First-principles data

Compound	Space group	Case	Theory	Remark	Result	experiment
MgPb	R3̄m	(112̄0) slab, 3.6 Å thick film	DFT-PBE	-	mean density of states in a window of roughly ±0.2 eV centred on E_F 0.656 states/eV per atom	-
TiMoS₂Se₂	P6̄m2	-	PBE+D3(BJ)	-	mean density of states in a window of roughly ±0.4 eV centred on E_F 0.388 states/eV per atom	-
RuNiSi₄	C2/m	(100) slab, 6.3 Å thick film	DFT (r2SCAN)	-	mean density of states in a window of roughly ±0.2 eV centred on E_F 0.468 states/eV per atom	-
β-trisilicon tetranitride	-	(0001) slab, 5.9 Å thick film	PBE+D3	doubtful: it includes the strain energy of another functional's geometry	specific surface energy 2.9 J m⁻²	Si3N4 (phase not stated): mean surface energy 1.8 J/m² (powder, clean, not oxidised)
Ge₂Sn₄S₃Se₃	P2/m	-	PET-OMat-S (machine-learned potential)	-	atomic volume 25 Å3/atom	-
Cd₄Mg₃HgS₄Se₄	P3m1	-	DFT-PBE	doubtful: it includes the strain energy of another functional's geometry	ΔE_f -0.8 eV per atom	-
Sc₄C₃N	Pm3̄m	neutral carbon self-interstitial, 32-atom supercell, referenced to the pure elements	PET-MAD-S 1.6 (machine-learned potential)	-	formation enthalpy -1.3 eV	-
AgCuSn	I4/mmm	-	DFT-PBEsol	-	K_0 90 GPa	-
LiCl	P63mc	(10-10) surface, 6.8 Å film	DFT (r2SCAN)	-	electron affinity (EA) 1.3 eV	-
TiSiO₄ (titanium orthosilicate)	Pmn2₁	-	DFT-PBE	-	m_e* 1.17 m_e	-
alpha-tin(II) selenide	Pnma	two-dimensional (2D) nanosheet, 3 layers thick	DFT (LDA)	-	electron affinity (EA) 4.0 eV	SnSe (orthorhombic (GeS-type, Pnma)): electron affinity 4.03 eV ((100) face, photoemission plus optical absorption)
Zn₄SnGeSi₂N₈	P1	-	DFT-PBEsol	-	m_e* 0.23 m_e	-
ordered In₀.₅Ga₀.₅P	P3m1	neutral indium vacancy, 36-atom supercell, referenced to the pure elements	PET-OMat-S (machine-learned potential)	-	formation enthalpy 3.7 eV	-
BiSb₃Se₄Te₂	Pm	-	PBE+D3(BJ)	-	ΔE_f -0.2 eV per atom	-
ordered Ca₀.₇₅Sr₀.₂₅	Pm3̄m	(111) slab, 12.9 Å thick film	SevenNet-0 (machine-learned potential)	-	specific surface energy 0.2 J m⁻²	-
CdZnTe2	P3m1	under -0.5% of biaxial strain in the (0001) plane	rSCAN	-	calculated widest gap in the density of states around E_F 1.083 eV; calculated E_LUMO − E_HOMO 1.083 eV	-
HfZrTi₂O₈	P4̄m2	-	LDA+U	doubtful: the cell and its end members may not have kept one structure	mixing enthalpy with respect to P4̄m2 HfZr₃O₈ and P4̄m2 HfTi₃O₈ 20.77 meV atom⁻¹	-
PbF₂ (lead difluoride)	R3̄m	-3% biaxial strain in the (111) plane	DFT-PBEsol	-	a 4.041 Å; c lattice constant 10.57 Å	-
Sc₃CoC₄	Immm	(010) slab, 4.3 Å thick film	DFT-PBE	-	mean density of states in a window of roughly ±0.2 eV centred on E_F 0.560 states/eV per atom	-
MnFeNi₂	Pmmm	-	LDA (VWN)	-	mean density of states in a window of roughly ±0.2 eV centred on E_F 1.121 states/eV per atom; electron spin polarization in an energy window around E_F -27.07 %; highest spin magnetic moment among all atomic sites 3.069 μB	-
Sn3SSeTe	P3m1	-	DFT (r2SCAN)	-	a 4.275 Å; c lattice constant 10.80 Å; calculated density 5.779 g/cm^3; average nearest-neighbour interatomic distance 2.900 Å; shortest nearest-neighbor distance 2.799 Å	-
ordered MoS₀.₂₅Te₁.₇₅	P3m1	chlorine at the tellurium position (site 1 of 7), 4.76% Cl-doped	rev-vdW-DF2	-	calculated E_LUMO − E_HOMO 0.000 eV	-
Al₃P₂As	P1	germanium at the arsenic position (site 1 of 2), 1 out of 4	DFT-PBE	-	calculated widest gap in the density of states around E_F 0.741 eV; calculated E_LUMO − E_HOMO 0.000 eV	-
ordered Si₀.₅Ge₀.₂₅Sn₀.₂₅	P3m1	(112̄0) slab, 8.2 Å film with H-terminated surfaces	DFT (LDA)	-	VBM depth below vacuum 4.9 eV	-
α-lead monoxide	-	two-dimensional (2D) nanosheet, layer number N = 1	RPBE	-	electron affinity (EA) 1.5 eV	-
NiAs-type chromium(II) telluride	P6₃/mmc	-	DFT (LDA)	-	net magnetization 1.6 μ_B/atom	saturation moment per atom 1.2 μB
Fe₂ZnGe	P4/mmm	-	DFT-PBEsol	-	mean density of states in a window of roughly ±0.4 eV centred on E_F 1.106 states/eV per atom; electron spin polarization in an energy window around E_F -54.24 %; highest spin magnetic moment among all atomic sites 0.793 μB	-
MoSeS	-	sheet	DFT-PBE	doubtful	electron affinity (EA) 3.9 eV	-
corundum-type indium sesquioxide	-	(0001) slab, 4.9 Å thick film	DFT-PBEsol	-	average nearest-neighbour interatomic distance 2.032 Å; film thickness measured between the outermost atomic centers 3.123 Å; shortest nearest-neighbor distance 2.000 Å	-
TiWCS	P6̄m2	-	DFT-PBE	-	mean density of states in a window of roughly ±0.4 eV centred on E_F 0.437 states/eV per atom	-
TiVO₄	Cmmm	(100) slab, 12.9 Å thick film	DFT-PBE	-	workfunction 5.6 eV	-
W3Mn	R-3m	-	DFT (LDA)	-	ΔE_f 0.1 eV per atom	-